Computed values

| formula | symmetry | system | functional | remark | calculated band gap Eg [eV] | expt. |
|---|---|---|---|---|---|---|
| monoclinic As4BeGeSiZn | #5 | - | r2SCANh | - | 1.48 | - |
| monoclinic AsIn2P | #8 | - | PBEsol | doubtful: the gap is so narrow that the bands may be crossed or inverted | 0.06 | - |
| o-silicon diphosphide | #62 | 2D sheet, 3 layers thick | HSE06+D3(BJ) | - | 2.03 | bulk SiP2 (Pnma): optical gap 2.06 eV (5.5 K, A-exciton photoluminescence) |
| Mn3PtS8 | R-3m | - | HISS | - | 0.35 | - |
| Fe | P6/mmm | (11-20) surface, 9.5 Å film | r2SCAN | - | 0.00 | bulk Fe (Im-3m): band gap 0 eV (a metal, no gap) |
| tetragonal Ag2BaCaF2S2 | #99 | - | HSE06 | - | 2.32 | - |
| orthorhombic Co3Ir3Mn3PbSi2 | #44 | - | PBEsol+DMFT | - | 0.00 | - |
| tetragonal CSi7 (100) surface | #121 | film 10.3 angstroms in thickness | HSE06 | - | 0.54 | - |